compound  symmetry  observed  functional  formation energy from the elements [eV atom⁻¹]
Al2Ni  No. 225  -  r2SCAN meta-GGA  -0.4
Sm3AuSnS7  P63  -  r2SCAN meta-GGA  -1.6
FeNi5Li3O9  No. 12  -  r2SCAN+U  -1.5
HfWAs4  Cm  -  r2SCAN+rVV10  -0.5
CrPS4  C2/m  -  r2SCAN+rVV10  -0.6
Ga2PbSiS6  No. 1  -  r2SCAN+rVV10  -0.8
ScBiPbSe4  No. 10  -  r2SCAN+rVV10  -1.0
LiAsH2  No. 5  -  r2SCAN+rVV10  -0.1
CaHgOCl2  C2/m  -  r2SCAN+rVV10  -1.9
Tl3Ca4H2  No. 139  -  r2SCAN+rVV10  -0.6
ZnLiBO3  No. 2  -  r2SCAN+rVV10  -2.3
Na3F2  No. 164  -  DFT (PBE)  -2.1
HgRb2O2  No. 139  -  r2SCAN meta-GGA  -1.2
BaThB2O6  No. 148  -  r2SCAN meta-GGA  -3.2
La2SnS4  Cc  -  r2SCAN+rVV10  -1.9
Ag3CsTe2  No. 12  -  r2SCAN meta-GGA  -0.5
CoZr2  No. 140  formation enthalpy = -0.2736 eV/atom (298 K, direct synthesis calorimetry)  r2SCAN meta-GGA  -0.2
double perovskite WCdBa2O6  No. 225  -  HSE06 hybrid DFT  -2.4
FeCoO4  No. 65  -  r2SCAN meta-GGA  -1.2
Ni2Ga3  P-3m1  -  r2SCAN meta-GGA  -0.4
BaIn2W2O8  R-3m  -  r2SCAN meta-GGA  -2.2
cesium hexafluorotitanate  No. 164  -  r2SCAN meta-GGA  -3.5
Hg3Sc3CN  No. 156  -  r2SCAN+rVV10  -0.9
calcium manganite  No. 167  CaMnO3 (Pnma): formation enthalpy = -1238 kJ/mol, or -2.566 eV/atom (powder)  r2SCAN meta-GGA  -2.6